α-BaCu2Se2: calculated and measured properties

### Volume
| source | value | notes |
|---|---|---|
| r2SCAN+rVV10 | 21.28 Å³/atom | calculated |
| DFT-PBEsol | 20.78 Å³/atom | calculated |
| MACE-MPA-0 (machine-learned potential) | 22.44 Å³/atom | calculated |
| PET-OMAD-S (machine-learned potential) | 20.83 Å³/atom | calculated |
| DFT (LDA) | 20.25 Å³/atom | calculated |
| DFT-HSE06 | 22.02 Å³/atom | calculated |
| r2SCAN+D3 | 21.19 Å³/atom | calculated |
| BEEF-vdW | 22.81 Å³/atom | calculated |
| PET-OMat-S (machine-learned potential) | 22.07 Å³/atom | calculated |
| DFT-r2SCAN | 21.68 Å³/atom | calculated |
| DFT-PBE | 22.08 Å³/atom | calculated |
| CHGNet 0.3.0 (machine-learned potential) | 22.31 Å³/atom | calculated |
| HSE06+D3 | 20.6 Å³/atom | calculated |
| experiment | 21.78 Å³/atom | diffraction |
| experiment | 21.75 Å³/atom | diffraction |

### Lattice thermal conductivity at 300 K
| source | value | notes |
|---|---|---|
| Boltzmann equation in r2SCAN+rVV10 | 0.86 W/(m K) | calculated |
| experiment | 1.06 W/(m K) | thermal conductivity, polycrystal, 97% dense, 303 K, laser flash |
| experiment | 0.68 W/(m K) | thermal conductivity, polycrystal, 94% dense, 295 K, laser flash |

### Band gap
| source | value | notes |
|---|---|---|
| M05 | 2.69 eV | calculated |
| r2SCAN-L | 0.84 eV | calculated |
| DFT-r2SCAN | 0.99 eV | calculated |
| evGW@r2SCAN | 1.28 eV | calculated |
| DFT (LDA) | 0.61 eV | calculated |
| HISS | 2.14 eV | calculated |
| DFT-PBE | 0.47 eV | calculated |
| HSE06+D3 | 1.70 eV | calculated |
| DFT-HSE06 | 1.73 eV | calculated |
| AM05 | 0.81 eV | calculated |
| HSE12s | 1.77 eV | calculated |
| DFT-PBEsol | 0.55 eV | calculated |
| GW (G₀W₀@r2SCAN) | 1.11 eV | calculated |
| r2SCAN+rVV10 | 1.01 eV | calculated |
| experiment | 1.63 eV | diffuse reflectance |
| experiment | 1.8 eV | powder, 295 K, diffuse reflectance |